DFT results

| Compound | Space group | System | Method | Result | experimental value |
|---|---|---|---|---|---|
| SiO2 | P6422, no. 181 | biaxial ε_∥ = -1.6%, (0001) plane | HSE06@PBE | calculated E_g (direct) 7.572 eV | unstrained SiO2 (P42/mnm): optical gap 8.75 eV (single crystal, 290 K, optical absorption threshold) |
| Bi4PO4Br | C2/m | - | DFT (PBEsol) | volume 18.6 Å^3/atom | - |